DFT results

* Y6AlSn (P4/mmm): r2SCAN atomic volume 28 Å³/atom
* monoclinic NO₂ (P2₁/c), at 4 GPa: r2SCAN+D3(BJ) a-axis lattice constant 5.556 Å, lattice parameter b 4.315 Å, unit-cell edge length c 6.065 Å, theoretical density 2.415 g cm⁻³, average nearest-neighbor distance 1.183 Å, minimum first-shell coordination distance d_min of N 1.182 Å; vs observed: NO2 (solid, Im-3) at ambient pressure: density = 1.979 g/cm³ (78 K); NO2 (P21/c): a = 5.917, b = 4.758 Å (diffraction, on the paper's own axes)
* NaAlTe₂ (P3̄m1): BEEF-vdW elastic-constant Debye temperature TD 228.9 K
* TiO (P-62m): PBEsol (remark: without LO-TO splitting) top zone-centre optical mode 590 cm-1